Calculated properties

Compound; Space group; Case; Theory; Remark; Volume [Å³ per atom]; measured
MgSb₂; P2₁/m, no. 11; -; PET-OMat-S (machine-learned potential); -; 27.3; -
glaserite-type K₃NaCr₂O₈; -; -; PET-OMAD-S (machine-learned potential); -; 15.7; volume = 15.97 Å³/atom (diffraction)
KLaTi₂O₆; I-42m, no. 121; +0.8% biaxial strain in the (001) plane; GGA-PBE; -; 12.3; -
PbZnTe₂; P3m1, no. 156; -; PBE+D3; -; 36.7; -
β-quartz germania; -; -; r2SCAN+rVV10; -; 16.2; GeO2 (P42/mnm): volume = 9.21 Å³/atom (diffraction)
TiTaNbC₃; I4mm, no. 107; -1% uniaxial strain along [110]; GGA-PBE; -; 10.9; -
ScAlN₂; P3m1, no. 156; -; MACE-MPA-0 (machine-learned potential); -; 12.5; -
CdZnP₂S₆; C2, no. 5; -1% biaxial strain in the (001) plane; PET-OMat-S+D3(BJ) (machine-learned potential); -; 20.3; -
W3ReO12; Pmm2; -; GGA-PBEsol; -; 13.7; -
NiZnO₂; P-4m2, no. 115; -; GGA-PBEsol; not the ground state; 11.2; -
CoCu3Al8; C2; +0.5% biaxial strain in the (001) plane; PET-MAD-S 1.6 (machine-learned potential); -; 14.2; -
LiFeN; P63mc; +1.5% uniaxial strain along [0001]; GGA-PBEsol; -; 10.6; -